A neutral Sn-on-Si antisite (site 4 of 13) in SnSi13 (space group Cm) (42-atom cell, Sn-rich) was studied in PET-OMat-S (machine-learned potential), where its defect formation energy equals 0.55 eV. Within LAK, Hf2MoWO10 (space group Cm, #8) (remark: doubtful: it includes the strain energy of another functional's geometry) is found to have an energy of mixing from HfMoO5 and HfWO5 in the Pm structure of 1.345 meV/atom. Within AM05, a substitutional Ta impurity at the Nb site (Ta_Nb) (site 3 of 5) in Nb5C2N3 (space group Cm, #8) (1-in-15 replacement) is found to have a density of states within about 0.4 eV of the Fermi level of 0.452 states/eV per atom. ordered Cs0.5Rb0.5H (space group P4/mmm, #123) was studied in r2SCAN meta-GGA, where its volume equals 30.0 Å³/atom. Within r2SCAN0, MgZnO2 (space group R-3m) is found to have a calculated widest gap near the Fermi level of 5.670 eV and a calculated gap between filled and empty levels of 5.670 eV. As measured, MgZnO2 (alloy, P63mc) has a band gap of 4.5 eV (film). AlGa2As3 (space group Cm) was studied in GFN1-xTB (tight binding), where its bulk modulus equals 59 GPa. Pd substituting for Cu in Ba2CuO2Cl (space group R-3m) (1 in 4) was studied in DFT (PBE) (remark: doubtful: it includes the strain energy of another functional's geometry), where its substitution energy equals 0.90 eV. Within DFT (PBEsol), a substitutional P impurity at the C site (P_C) in wurtzite SiC (1-in-18 replacement) is found to have a substitution energy of 2.80 eV. In3Al2P2As3(010) surface (space group Cm, #8) (film 4.1 angstroms in thickness) was studied in HSE06@PBE, where its ionization energy equals 5.86 eV. Within DFT (PBEsol), SnS2(110) surface (space group I-42d, #122) (film 7.8 angstroms in thickness) is found to have a calculated smallest direct gap of 1.579 eV. Experimentally, bulk SnS2 (CdI2 type, P-3m1) has a smallest direct gap of 2.88 eV (single crystal, forbidden direct transitions, optical absorption). Within DFT (PBEsol), wurtzite CdSe(11-20) surface (film 10.8 angstroms in thickness) is found to have a calculated band gap of 1.37 eV. Experiment gives bulk CdSe (P63mc) a band gap of 1.8 eV (0 K). A neutral Ti-on-Sr antisite in SrCaTi2O6 (space group I-42m) (40-atom cell) was studied in DFT (PBEsol) (remark: doubtful: the moment doesn't fit the electron count, so bands are partly filled on this k-mesh), where its net spin moment of the cell equals 1.45 μB and its largest spin moment on one atom equals 0.794 μB. VPtSi (space group F-43m) was studied in DFT-LDA, where its net moment equals 0.32 μB/atom. Na substituting for K in KCaCO3F (space group P-6m2) (1 in 4) was studied in MACE-MPA-0 (machine-learned potential), where its substitution energy equals 0.37 eV. Within r2SCAN meta-GGA, the (100) surface of WMoSi4 (space group Cmmm) (9.1 Å film) is found to have a surface energy of 2.37 J/m2. Within RPBE, a substitutional Hf impurity at the Nb site (Hf_Nb) (site 5 of 6) in ordered NbAs0.5P0.5 (space group Cm, #8) (dopant: Hf, 8.33%) is found to have a density of states within about 0.4 eV of the Fermi level of 0.317 states/eV per atom.